Calculated properties

trigonal BaHfAs$_{2}$O$_{8}$ (P-3, No. 147) was studied in HSE06 hybrid DFT, where its enthalpy of formation equals -2.30 eV atom⁻¹. monoclinic NbWTiC$_{3}$ (Cm, No. 8) was studied in PET-OMAD-S (machine-learned potential) (remark: without LO-TO splitting), where its ω$_{max}$(Γ) equals 640 cm⁻¹. hexagonal MoCo$_{5}$ (P-62m, No. 189) was studied in HSE06 hybrid DFT, where its calculated band gap E$_{g}$ equals 0.00 eV. orthorhombic WTa2CN2 (Amm2) was studied in SCAN, where its DOS near E$_{F}$ (about ±0.2 eV) equals 0.068 states/eV per atom. trigonal Ge2SSeTe2 (P3m1) was studied in rVV10, where its crystallographic density D$_{x}$ equals 5.381 g/cm3, its mean NN distance equals 2.746 Å, its lattice parameter a equals 3.606 Å, its c-axis lattice parameter equals 14.02 Å and its mean distance d$_{avg}$ of the 6 nearest atoms from the Ge site equals 2.859 Å. BeZn4SeTe4 (R3m) was studied in OFR2 (remark: doubtful: it includes the strain energy of another functional's geometry), where its enthalpy of formation equals -0.51 eV atom⁻¹. Within rev-vdW-DF2, cubic TaCu$_{3}$ (Pm-3m, No. 221) (lattice fixed to that of TaCo$_{3}$) is found to have a DOS near E$_{F}$ (about ±0.2 eV) of 1.370 states/eV per atom and a Fermi-surface average of v$_{F}$ of 2.518 10⁵ m/s. Within optB88-vdW, monoclinic CdAu$_{2}$F$_{8}$ (C2/m, No. 12) is found to have an average volume per atom of 15.0 Å³/atom. In experiments on CdAu2F8 (P4/mcc), the volume is 15.55 Å³/atom (diffraction). Within vdW-DF-C09, tetragonal ordered Zn$_{0.5}$Cd$_{0.5}$Se (P-4m2, No. 115) is found to have an average volume per atom of 25.7 Å³/atom. Within WC, orthorhombic BaAgZnAl$_{2}$ (Imm2, No. 44) is found to have a DOS near E$_{F}$ (about ±0.2 eV) of 0.659 states/eV per atom. orthorhombic Ge$_{3}$Se$_{4}$ (Pbam, No. 55) was studied in DFT (PBEsol), where its DOS near E$_{F}$ (about ±0.4 eV) equals 0.257 states/eV per atom. LiIn2BiI6 (R3) was studied in DFT (PBEsol) (remark: without LO-TO splitting), where its ω$_{max}$(Γ) equals 188 cm⁻¹. tetragonal Rh$_{4}$CuAl$_{5}$ (P4/mmm, No. 123) was studied in r2SCAN meta-GGA, where its lattice parameter a equals 2.965 Å, its c-axis lattice parameter equals 14.97 Å, its crystallographic density D$_{x}$ equals 7.700 g/cm3 and its mean NN distance equals 2.574 Å. Within SOGGA, cubic LiZrPdGa (F-43m, No. 216) (remark: doubtful) is found to have an ε$_{∞}$ (isotropic average) of 20.20 and a directionally averaged long-wavelength refractive index of 4.495. tetragonal VFePt$_{2}$ (P4/mmm, No. 123) was studied in MS0 (remark: doubtful), where its magnetization M equals 0.25 μ_B/atom. Within DFT (PBEsol), rhombohedral LuAgSSe (R-3m, No. 166) ((11-20) in-plane biaxial strain of +3%) (remark: doubtful) is found to have an ε(0) of 24.6. Within DFT-LDA, triclinic Mg$_{4}$Cd$_{2}$Te$_{5}$Se (P1, No. 1) is found to have a directional harmonic mean hole mass ⟨1/m$_{h}$*⟩⁻¹ of 0.336 m0 and a ΔE$_{mix}$ vs. Cc Mg$_{2}$CdTe$_{3}$ and Cc Mg$_{2}$CdSe$_{3}$ of 10.41 meV atom⁻¹. Fr2AsCl5 (I4mm) was studied in DFT (PBEsol), where its ε(0) equals 6.9. Within PET-OMat-S (machine-learned potential), tetragonal Zr$_{2}$VIn (P4/mmm, No. 123) is found to have a lowest zone-center optical phonon frequency (negative if imaginary) of 116.3 cm⁻¹. CsKPdGe2 (P-6m2) (-1% biaxial strain in the (10-10) plane) was studied in DFT (PBEsol), where its lowest zone-center optical phonon frequency (negative if imaginary) equals -31.21 cm⁻¹. hexagonal ordered Mo$_{0.5}$W$_{0.5}$Te$_{2}$ (P-6m2, No. 187) ((1,1) superlattice) was studied in rVV10, where its bulk modulus B equals 41 GPa. Ag5Pt (Pmmm) was studied in EAM (force field) (remark: without LO-TO splitting), where its ω$_{max}$(Γ) equals 185 cm⁻¹. Within HISS, orthorhombic BeB$_{2}$C$_{2}$ (Pnnm, No. 58) is found to have a calculated band gap E$_{g}$ of 2.68 eV. Sr2Zn2In2Cd3Ga (C2) was studied in r2SCAN meta-GGA, where its DOS near E$_{F}$ (about ±0.4 eV) equals 0.398 states/eV per atom, its largest normal-mode wavenumber at the simulation cell's Brillouin-zone center equals 188.0 cm⁻¹ and its ΔE$_{mix}$ vs. Imm2 SrZnInGa$_{2}$ and Imm2 SrZnInCd$_{2}$ equals 11.03 meV atom⁻¹.